Simulation summary

compound; space group; system; functional; result; experiment
ilmenite-type ZnSnO3; -; -; PBEsol+SOC; computed direct band gap 1.622 eV; band gap 3.7 eV (powder, optical absorption)
Pb5Se4Te; R-3m; (0001) in-plane biaxial strain of -1%; DFT (r2SCAN); cell volume per atom 30 Å^3/atom; -
Ba2CaCdC4O12; Pm; -; DFT (PBEsol); E_form -2.1 eV/atom; -
intermetallic BaSr2Ca3; P4/mmm; -; DFT (PBEsol); "mean density of states in a window of roughly ±0.2 eV centred on E_F 1.451 states/eV per atom; G_H 5.49 GPa; Young's modulus (Voigt–Reuss–Hill average) 14.52 GPa; single-crystal elastic constant C11 14.55 GPa; single-crystal elastic constant C12 13.32 GPa; single-crystal elastic constant C13 12.50 GPa"; -